First-principles data

* In3AlN4 (#215), +2% equibiaxial strain in (001): HSE06 calculated smallest direct gap 1.412 eV
* ScAl2N3 (#156): HSE12 calculated smallest direct gap 4.620 eV
* AlB2N3 (#119), at 3 gigapascals: GW (G0W0@HSE06) calculated smallest direct gap 5.612 eV
* AgTaCl6 (#148): LAK calculated smallest direct gap 2.415 eV
* ZnLa2SiO6 (#148): HSE06 calculated smallest direct gap 5.928 eV
* Pb3CdS2Se2 (#160): HSE06 calculated smallest direct gap 0.926 eV
* CdSn4S2Se3 (#160): HSE06 calculated smallest direct gap 1.355 eV
* CdZn3SSe3 (Cm): r²SCAN calculated smallest direct gap 1.641 eV
* magnesium tin nitride (#122), +1% [100] uniaxial strain: PBEsol calculated smallest direct gap 1.029 eV; vs experiment: unstrained MgSnN2 (alloy, Fm-3m): band gap 2.3 eV
* MgHg3TeSe3 (#8): GW (G0W0@r2SCAN) calculated smallest direct gap 0.625 eV
* Ga3NP2 (#25): HSE06 calculated smallest direct gap 0.261 eV
* Li3Sc3Ag3Al2Ga (Imm2), +0.5% biaxial strain in the (001) plane: mTASK calculated smallest direct gap 0.423 eV
* Mg2CdTeO6 (#146): HSE06 calculated smallest direct gap 3.906 eV
* In3YSb2S6 (#8): HSE06 calculated smallest direct gap 1.807 eV
* CdScAlSe3Te (#1): HSE06 calculated smallest direct gap 2.808 eV
* BSi2P (#122): M06-SX calculated smallest direct gap 0.892 eV
* CsKLi2Se2 (#99): HSE06 calculated smallest direct gap 3.173 eV, hole mass (harmonic mean over directions) 0.919 m_e
* RbCdAsBr3Cl3 (#1), in the RbCdSbBr3Cl3 lattice: HSE06 calculated smallest direct gap 4.091 eV
* SrO2 (Cmcm), +2.25% uniaxial strain along [001], other dimensions held: HSE06 calculated smallest direct gap 4.781 eV
* YIn2AlN4 (#82): PBEsol calculated smallest direct gap 1.587 eV
* LiRhS2 (P-3m1): HLE17 calculated smallest direct gap 1.369 eV
* AlGe (#2): HSE06 (remark: doubtful) calculated smallest direct gap 0.978 eV
* RbCa2TaO5 (Immm): evGW0@r2SCAN calculated smallest direct gap 5.687 eV
* SiGe (#8): HISS calculated smallest direct gap 1.831 eV